DFT results

r2SCAN+rVV10 run on AgCo2Se4 (space group Fd-3m) finished: calculated band gap = 0.00 eV
hybrid DFT (HSE06) run on tetragonal bismuth titanate finished: mean atomic volume = 12.4 Å3/atom; vs measured: Bi4Ti3O12 (Fmmm): volume 12.97 Å³/atom (diffraction)
DFT (r2SCAN) run on Al1 Ga2 Hf1 (space group P-3m1, no. 164) finished: net magnetic moment μ = 0.00 μ_B/atom
DFT (r2SCAN) run on Ga1 Pt3 Tl2 (space group P6/mmm, no. 191) finished: net magnetic moment μ = 0.00 μ_B/atom
rev-vdW-DF2 run on Br1 Cl1 Ga1 (space group C2/m, no. 12) finished: ΔHf = -0.93 eV/atom
DFT (r2SCAN) run on Ge3 Te1 Zr5 (space group C2/c, no. 15), partner: Cu(001), face: (1 0 0) finished: r2SCAN work of adhesion to Cu(001) = 1.21 J/m^2, wetting ratio with the copper (001) surface calculated using the r²SCAN meta-GGA = 0.35, γ_int with Cu(001) (r2SCAN) = 1.03 J/m^2
DFT (r2SCAN) run on (1 1 0)-oriented Hf1 O6 Sc1 Ta1 surface (space group P42nm, no. 102) finished: ΔE_ads of undissociated H2 at the r²SCAN level = -0.25 eV
DFT (r2SCAN) run on (10-12)-oriented Bi2 Ca4 O9 surface (space group P-3c1, no. 165) finished: surface energy per unit area = 1.04 J/m^2
r2SCAN+rVV10 run on Cl4 Mg1 O2 U1 (space group C2/m, no. 12) finished: rigidity modulus = 18 GPa, modulus of elasticity in tension = 44 GPa
DFT (r2SCAN) run on Bi1 Mg3 N1 (space group P63/mmc, no. 194) finished: ρ = 5.55 g/cm^3, E_hull (compound itself excluded from the hull) = 22 meV per atom, E_coh per atom = 3.06 eV/atom
DFT (r2SCAN) run on C5 Nb1 Ta4 (space group P63/mmc, no. 194) finished: net magnetic moment μ = 0.00 μ_B/atom
DFT (r2SCAN) run on Bi2 Ga1 Mn2 Rh4 (space group Cmcm, no. 63) finished: E_hull (compound itself excluded from the hull) = 181 meV per atom, total density of states (TDOS) at EF = 0.47 per eV per atom
r2SCAN+rVV10 run on Ag3 F6 Tl1 (space group P21/c, no. 14) finished: vertical energy gap from the conduction band edge to the next band up = 2.40 eV, minimum energy spacing between the highest and second-highest valence bands near the band edge = 0.00 eV, effective hole mass mh* along the direction of smallest mass = 5.70 m₀, effective hole mass mh* along the direction of largest mass = 24.05 m₀, splitting between the spin-up and spin-down valence band maxima = 0.00 eV, energy separation between the highest and second-highest valence bands at the VBM k-point = 0.02 eV
r2SCAN+U run on (0 0 1)-oriented Au1 Co1 Mn2 O6 surface (space group C2/m, no. 12), on: cation (remark: with the H2O split) finished: adsorption energy of H2O at a cation site = -2.42 eV
DFT (r2SCAN) run on Co3 Ge1 Si2 (space group P6/mmm, no. 191) finished: ρ = 6.73 g/cm^3, E_hull (compound itself excluded from the hull) = 98 meV per atom, E_coh per atom = 4.80 eV/atom, total density of states (TDOS) at EF = 0.29 per eV per atom
DFT (r2SCAN) run on Ca1 Co2 La1 N2 (space group P-4m2, no. 115) finished: calculated band gap = 0.00 eV
hybrid DFT (HSE06) run on TmNbO4 (space group C2/c) (remark: 4f levels left out) finished: calculated Eg^dir = 5.38 eV, calculated band gap including spin-orbit coupling = 5.21 eV
r2SCANh run on O32 Pd1 Sn8 Zn15 (space group Cmm2, no. 35) (remark: the magnetic order is undecided) finished: net magnetic moment μ = 0.04 μ_B/atom
DFT (r2SCAN) run on Ni4Pt3 (space group R-3m) finished: net magnetic moment μ = 0.00 μ_B/atom
DFT (r2SCAN) run on Ti12O23(O2) (space group Cm) finished: bulk modulus K = 189 GPa
DFT (r2SCAN) run on Se1 Te1 Th1 (space group Pnma, no. 62) finished: net magnetic moment μ = 0.00 μ_B/atom
DFT (r2SCAN) run on Ge1 Si14 Ti33 (space group F222, no. 22) finished: ΔHf = -0.64 eV/atom
r2SCAN+rVV10 run on Cs1 Ga1 S7 Zn5 (space group Pmn21, no. 31) finished: net magnetic moment μ = 0.00 μ_B/atom
r2SCAN+rVV10 run on (2 1 1)-oriented B2 lanthanum arsenide surface (remark: perhaps lowered by a distortion) finished: surface energy per unit area = 0.77 J/m^2
DFT-PBEsol run on Hf2 K1 N4 Ti1 (space group Pm, no. 6) finished: mean atomic volume = 12.4 Å3/atom
DFT (r2SCAN) run on Ba3 Ir6 O19 Rb1 (space group R3, no. 146), neutral Rb vacancy finished: net moment change per monovacancy (ΔM_vac) = 0.48 Bohr magnetons
r2SCAN+rVV10 run on Na2GeS3 (space group P21/c) finished: self-trapping energy for holes = 0.19 eV, position of the hole polaron level relative to the valence band edge = 0.79 eV
hybrid DFT (HSE06) run on gallium phosphate (space group I-4, no. 82) finished: calculated Eg^dir = 7.00 eV, ρ = 2.95 g/cm^3, E_hull (compound itself excluded from the hull) = -90 meV per atom; vs measured: GaPO4 (P3121): band gap 7.1 eV, density 3570 kg/m³
r2SCANh run on As1 In3 Te3 (space group Cm, no. 8) finished: calculated band gap = 0.49 eV
r2SCAN+rVV10 run on (1 0 1)-oriented Ge1 Si1 surface (space group Pnma, no. 62) finished: surface energy per unit area = 1.52 J/m^2
DFT (LDA) run on rock-salt ZrC (space group Fm-3m) finished: net magnetic moment μ = 0.00 μ_B/atom
RPBE run on (0 0 1)-oriented Cu1 Ni2 surface (space group Pmmn, no. 59) finished: RPBE ΔE_ads(*H) = -0.20 eV, ΔE_ads(OH) at the RPBE level = 0.12 eV, ΔE(*H) − ΔE(*OH) (GGA-RPBE) = -0.31 eV